First-principles data

CoPdNi (space group C2/m), (100) surface, 15.9 Å film / r2SCAN meta-GGA / mean distance to the nearest neighbour: 2.453 Å / distance between the film's outermost nuclei: 14.18 Å / shortest distance between two atoms: 2.289 Å
orthorhombic Pd1 Ta4(010) surface (space group #69), thickness t = 6.7 Å / HSE06 hybrid DFT / theoretical band gap: 0.0 eV
paratellurite (tellurium dioxide), (100) face, thickness t = 12.1 Å / r²SCAN+D4 / electron affinity: 2.6 eV
orthorhombic Mo1 Se3 Ta1 Te1 (space group #25), neutral vacancy on the molybdenum sublattice (VMo) (next to 4 Se and 2 Te), 24-atom supercell / r²SCAN+rVV10 (remark: doubtful: the cells may differ in a second way, such as a distortion that only some of them made, so their differences needn't come from the stated change) / density of states within about 0.4 eV of the Fermi level: 0.393 states/eV per atom
cubic Co7 Ge6 Hf4 (space group #229), titanium dopant on a hafnium site (TiHf), 1 out of 8 / TM / density of states within about 0.4 eV of the Fermi level: 0.561 states/eV per atom
tetragonal As5 Ga1 In4(100) surface (space group #82), thickness t = 14.2 Å / DFT (PBEsol) / theoretical band gap: 0.7 eV [expt.: In0.8Ga0.2As (alloy, zinc blende, F-43m): band gap 0.55 eV (film, 77 K, photoluminescence)]
orthorhombic Pd1 Ta1 Te5 (space group #63), freestanding sheet, 1-layer-thick film / rev-vdW-DF2 / density of states within about 0.2 eV of the Fermi level: 0.374 states/eV per atom
rocksalt titanium nitride (space group #225), gallium dopant on a titanium site (GaTi), 1 out of 16 / r2SCAN meta-GGA / substitution energy: 4.3 eV